Calculations on a (100)-oriented film of KAlF4 (potassium tetrafluoroaluminate) (≈7-Å-thick layer with the outermost F substituted by Cl, indices in the ordered crystal's lattice basis) with DFT (PBE) yield an ionization potential of 7.79 eV. Calculations on AlGaN2 (010) (space group No. 8) (7.9 Å thick film) with PBE+D3(BJ) yield an ionization potential of 5.70 eV. With hybrid DFT (HSE06), we obtain for the (010) surface of HfZrO4 (HZO) (space group No. 11) (5.4 Å thick film) (remark: doubtful: the cell's symmetry or starting geometry may have kept it from a lower structure) an ionization potential of 6.13 eV. With WC, we obtain for θ-alumina (100) (5.8 Å thick film) an ionization potential of 7.14 eV. Calculations on beta-gallium(III) selenide (010) (5.8 Å thick film) with DFT (PBEsol) yield an ionization potential of 5.53 eV. Calculations on a two-dimensional crystal of BiLiCl4 (space group No. 12) (2 ML) with PBE+D3 yield an ionization potential of 7.46 eV. With DFT (r2SCAN), we obtain for SnGeO4 (010) (space group No. 14) (9.8 Å thick film) an ionization potential of 8.04 eV. With DFT (PBE), we obtain for GaLiSSe (100) (space group No. 31) (3.9 Å thick film) an ionization potential of 5.83 eV. Calculations on a two-dimensional crystal of α-titanium trichloride (1-layer) with r2SCAN+rVV10 yield an ionization potential of 5.57 eV. With DFT (PBE), we obtain for a two-dimensional crystal of MoSe2 (molybdenum diselenide) (biaxial strain ε∥ = +0.5%) an ionization potential of 5.26 eV. Calculations on B1 sodium fluoride (110) (11.3 Å thick film) with DFT (r2SCAN) yield an ionization potential of 6.57 eV. With SCAN, we obtain for a two-dimensional crystal of 2H-tungsten ditelluride (space group No. 194) (3 ML) an ionization potential of 4.71 eV. Calculations on the (11-20) surface of GaAl4P3Sb2 (space group R3m) (8.1 Å film) with DFT (PBEsol) yield an ionization potential of 5.13 eV. Calculations on the (100) surface of Mg5Se2Te3 (space group C2/m) (18.3 Å film) with rSCAN yield an ionization potential of 5.41 eV. Calculations on a two-dimensional crystal of o-silicon phosphide (2 ML) with PBEsol+D3 yield an ionization potential of 5.45 eV. Calculations on the (110) surface of ZrNF (space group F-43m) (9.1 Å film) with r2SCAN+rVV10 yield an ionization potential of 5.04 eV. With PBE0@PBE, we obtain for a sheet of B2CS (remark: doubtful) an ionization potential of 5.76 eV. Calculations on zinc-blende ZnS (110) (15.4 Å thick film) with DFT (r2SCAN) yield an ionization potential of 6.32 eV. In experiments on it, the ionisation energy is 7.5 eV ((110) face, photoemission). With DFT (PBE), we obtain for rutile tin dioxide (100) (14.5 Å thick film) an ionization potential of 7.94 eV. Experimentally, SnO2 (P42/mnm) has an ionisation energy of 8.6 eV. With HSE03, we obtain for AlIn4P3As2 (11-20) (space group No. 160) (6.2 Å thick film) an ionization potential of 5.50 eV. Calculations on the (110) surface of rock-salt RbH (space group Fm-3m) (16.8 Å film) with PBE+D4 yield an ionization potential of 3.11 eV. Calculations on the (110) surface of zinc-blende AlAs (space group F-43m) (10.1 Å film) with DFT (PBE) yield an ionization potential of 5.32 eV. In experiments on AlAs (F-43m), the ionisation energy is 6 eV. With DFT (PBEsol), we obtain for the (11-20) surface of In4AlP5 (space group R3m) (8.2 Å film) an ionization potential of 5.35 eV. Calculations on a sheet of PtSe2 with HSE03 yield an ionization potential of 6.06 eV. With r2SCAN+rVV10, we obtain for the (11-20) surface of wurtzite MgTe (space group P63mc) (11.4 Å film) an ionization potential of 6.15 eV. With PBE+D3(BJ), we obtain for the (010) surface of CdSb (cadmium antimonide) (space group No. 61) (8.2 Å thick film) an ionization potential of 4.39 eV. Calculations on Hf2MgO5 (010) (space group No. 63) (10.4 Å thick film) with DFT (PBE) yield an ionization potential of 7.10 eV. Calculations on a two-dimensional crystal of CdTeMoO6 (space group No. 113) (1-layer) with PBE+D3(BJ) yield an ionization potential of 8.03 eV. Calculations on the (11-20) surface of LaLuCO (space group R3m) (7.1 Å film) with revPBE+D3(BJ) yield an ionization potential of 2.38 eV. Calculations on the (001) surface of β-TaNO (space group P21/c) (10.1 Å film) with LAK yield an ionization potential of 7.18 eV. With DFT (PBE), we obtain for AlInCdO4 (11-20) (space group No. 160) (6.7 Å thick film) an ionization potential of 6.05 eV. With DFT (r2SCAN), we obtain for In5P2AsSb2 (010) (space group No. 8) (8.7 Å thick film) an ionization potential of 5.09 eV.